First-principles data

With PBE+D3, we obtain for LiHg (Pm-3m, No. 221) (using the LiPb cell parameters) an average DOS within approximately ±0.2 eV of the Fermi level of 0.370 states/eV per atom and a mean Fermi speed of 10.59 10⁵ m/s.
Calculations on 2H-silicon carbide (P63mc, No. 186) (biaxial ε_∥ = +1.5%, (10-10) plane) with GGA-PBE yield a computed electronic band gap of 2.21 eV. In experiments on unstrained SiC (2H, P63mc), the band gap is 3.3 eV.
Calculations on chalcopyrite NaPN2 (biaxial ε_∥ = +4.5%, (001) plane) with GGA-PBEsol yield a volume per atom of 11.3 Å^3/atom. Experiment gives unstrained NaPN2 (I-42d) a volume of 10.78 Å³/atom (diffraction).
Calculations on hexagonal close-packed elemental silver with GGA-PBEsol yield an average DOS within approximately ±0.2 eV of the Fermi level of 0.290 states/eV per atom, a mean Fermi speed of 12.86 10⁵ m/s, an intraband plasma frequency ω_p (isotropic average) of 9.033 eV, a ħω_p,ab of 9.029 eV, an intraband plasma frequency ω_p (E ∥ c) of 9.042 eV and a ρ_0λ averaged over transport directions of 8.216 10⁻¹⁶ Ω m². Measurements on Ag (Fm-3m) find a plasma energy of 9.2 eV (Drude plasma energy) and a plasma energy of 8.88 eV (Drude fit to reflectance).
Calculations on strontium monosilicide (SrSi) (Cmcm, No. 63) (using the CaSi cell parameters) with GGA-PBEsol yield an average DOS within approximately ±0.2 eV of the Fermi level of 0.364 states/eV per atom.
Calculations on ordered ZnSe0.5Te0.5 (R3m, No. 160) with Stillinger-Weber (force field) yield a volume per atom of 25.6 Å^3/atom.
With rev-vdW-DF2, we obtain for AlB2-type NbB2 (P6/mmm) (at 2 GPa) an average DOS within approximately ±0.2 eV of the Fermi level of 0.342 states/eV per atom and a mean Fermi speed of 8.220 10⁵ m/s.
With GGA-PBE, we obtain for AgAl4 (I4/mmm, No. 139) an average DOS within approximately ±0.2 eV of the Fermi level of 0.335 states/eV per atom.
Calculations on TaWN (P3m1, No. 156) with r²SCAN yield a ΔH_f of -0.37 eV/atom.
Calculations on ordered AlP0.5As0.5 (P3m1, No. 156) (biaxial ε_∥ = +1.2%, (0001) plane) with GFN1-xTB (tight binding) yield a volume per atom of 21.8 Å^3/atom.
With GGA-PBEsol, we obtain for NbWMo2 (Fm-3m) a c44 of 99.48 GPa, an intraband plasma frequency ω_p (isotropic average) of 7.703 eV, a ρ_0λ averaged over transport directions of 7.047 10⁻¹⁶ Ω m², a polycrystalline Poisson's ratio ν (Hill average) of 0.305, a polycrystalline longitudinal elastic wave velocity v_l of 5.909 km s⁻¹ and a transverse sound velocity v_t of the polycrystalline aggregate of 3.132 km s⁻¹.
Calculations on zincblende aluminum antimonide (uniaxially strained by +3% along [001]) with GGA-PBEsol yield a ρ_calc of 4.192 g cm⁻³, a mean distance to the closest neighbouring atom of 2.676 Å, a minimum distance from Al to its nearest neighbors of 2.676 Å, a longest Al bond length in the first coordination shell of 2.676 Å and an average strain perpendicular to the loading direction of -0.951 %. Experimentally, unstrained AlSb (zincblende, F-43m) has a density of 4.25 g/cm³.
Calculations on B2 MgAu (Pm-3m, No. 221) (uniaxially strained by -1.6% along [001]) with GGA-PBEsol yield an electrical resistivity at 300 K of 5.7 μΩ·cm.
With LDA, we obtain for ordered Ga0.5Al0.5Sb (R-3m, No. 166) a ΔH_f of 0.02 eV/atom.
With LDA, we obtain for YC6 (Pm-3m, No. 221) an average DOS within approximately ±0.2 eV of the Fermi level of 0.251 states/eV per atom.
Calculations on VCoSi (F-43m, No. 216) with GGA-PBEsol yield a c44 of 118.2 GPa, a polycrystalline Poisson's ratio ν (Hill average) of 0.272, a polycrystalline longitudinal elastic wave velocity v_l of 7.772 km s⁻¹, a transverse sound velocity v_t of the polycrystalline aggregate of 4.347 km s⁻¹ and an elastic-constant Debye temperature T_D of 615.2 K.
With GGA-PBEsol, we obtain for cubic diamond (carbon) (biaxial ε_∥ = +2%, (001) plane) a lowest optical phonon frequency at Γ (imaginary shown as negative) of 1255 cm⁻¹, an average ε_∞ of 5.935, an isotropic average of the lattice thermal conductivity tensor at 300 K of 1983 W/(m K), a lattice thermal conductivity perpendicular to the c axis at 300 K of 1983 W/(m K), a phonon thermal conductivity along the c-axis at 300 K of 1984 W/(m K) and a directionally averaged lattice thermal conductivity at 300 K without isotope scattering of 2779 W/(m K). In the lab, unstrained C (diamond, Fd-3m) shows an electronic permittivity of 5.7 (square of refractive index), a thermal conductivity of 2000 W/(m K), a thermal conductivity of 2000 W/(m K) (293 K) and a thermal conductivity of 19.5 W/(cm K) (300 K).
With LDA, we obtain for zincblende beryllium selenide a bulk modulus K of 84 GPa. In experiments on it, the bulk modulus is 92 GPa (zincblende).
With r²SCAN, we obtain for hcp zirconium (under biaxial strain of +2% in the (0001) plane, other dimensions fixed) a computed electronic band gap of 0.00 eV. As measured, unstrained Zr (hexagonal, P63/mmc) has a band gap of 0 eV (a metal, no gap).
Calculations on rocksalt lithium bromide with GGA-PBEsol yield a volume per atom of 19.8 Å^3/atom. Measurements on LiBr (Fm-3m) find a volume of 20.81 Å³/atom (diffraction).
With SCAN, we obtain for rocksalt rubidium chloride (pressurized to 2 GPa) a volume per atom of 32.5 Å^3/atom. In experiments on RbCl (Fm-3m) at ambient pressure, the volume is 35.63 Å³/atom (diffraction).
With MACE-MPA-0 (machine-learned potential), we obtain for TiAlN2 (P4/nmm, No. 129) a ΔH_f of -1.42 eV/atom.
With PET-OMAD-S (machine-learned potential), we obtain for hexagonal zinc telluride (P63mc, No. 186) (pressurized to 4.5 GPa) an arithmetic mean of the Voigt and Reuss shear moduli of 23.38 GPa, a Hill-averaged Young's modulus of 63.12 GPa, a c11 of 103.2 GPa, a c12 of 58.88 GPa, a c13 of 45.91 GPa and a c33 of 123.4 GPa. Experimentally, ZnTe (F-43m) at ambient pressure has a shear modulus of 23.5 GPa and a Young's modulus of 61.3 GPa (bulk sample, nanoindentation).
With GGA-PBEsol, we obtain for AlB2-type hafnium diboride (P6/mmm, No. 191) an average DOS within approximately ±0.4 eV of the Fermi level of 0.092 states/eV per atom, an arithmetic mean of the Voigt and Reuss shear moduli of 256.9 GPa, a Hill-averaged Young's modulus of 583.0 GPa, a c11 of 628.8 GPa, a c12 of 64.74 GPa and a c13 of 134.3 GPa. Experimentally, it has a shear modulus of 223 GPa (ceramic) and a Young's modulus of 500 GPa (polycrystal).
Calculations on ordered Sc0.5In0.5N (P-4m2, No. 115) (biaxial ε_∥ = +1%, (001) plane) with LDA yield a strain-induced change in total energy of 1.175 meV per atom and a mean in-plane stress σ_∥ (positive = tensile) of 1.281 GPa.
With LDA+SOC, we obtain for L12 Ni3Ge (Pm-3m, No. 221) (remark: doubtful: the average over energy may be far from the value at the Fermi level itself, and can even change the other way) an average DOS within approximately ±0.2 eV of the Fermi level of 0.593 states/eV per atom.
Calculations on fluorite-type AuIn2 (biaxial ε_∥ = -2%, (001) plane) with CHGNet 0.3.0 (machine-learned potential) yield a volume per atom of 24.9 Å^3/atom. As measured, unstrained AuIn2 (Fm-3m) has a volume of 22.91 Å³/atom (diffraction).
With GGA-PBEsol, we obtain for zincblende indium(III) phosphide (F-43m, No. 216) (uniaxially strained by -1.5% along [111]) a lowest optical phonon frequency at Γ (imaginary shown as negative) of 298.0 cm⁻¹, an isotropic average of the lattice thermal conductivity tensor at 300 K of 60.96 W/(m K), a lattice thermal conductivity perpendicular to the c axis at 300 K of 61.89 W/(m K), a phonon thermal conductivity along the c-axis at 300 K of 59.11 W/(m K) and a directionally averaged lattice thermal conductivity at 300 K without isotope scattering of 61.59 W/(m K). Experiment gives unstrained InP (F-43m) a thermal conductivity of 68 W/(m K) (300 K, handbook value). Experiment gives unstrained InP (zincblende, F-43m) a thermal conductivity of 70 W/(m K) (298 K) and a thermal conductivity of 0.7 W/(cm K) (300 K).
With GGA-PBEsol, we obtain for Mg2ZnO3 (I4/mmm, No. 139) (biaxial ε_∥ = +2.25%, (001) plane) a lattice parameter along the a axis of 3.064 Å, a unit-cell parameter c of 12.47 Å, a ρ_calc of 4.596 g cm⁻³, a mean distance to the closest neighbouring atom of 2.073 Å, a minimum distance from O to its nearest neighbors of 2.059 Å and a longest O bond length in the first coordination shell of 2.167 Å.
Calculations on GaAl2N3 (I4/mmm, No. 139) (biaxial ε_∥ = -2.25%, (100) plane) with GGA-PBEsol yield a bulk modulus K of 294 GPa.
Calculations on W2NbC3 (P-6m2, No. 187) with GGA-PBEsol yield a volume per atom of 10.6 Å^3/atom.
Calculations on Cu2HgI4 (P-42m) with r²SCAN yield a ΔH_f of -0.41 eV/atom.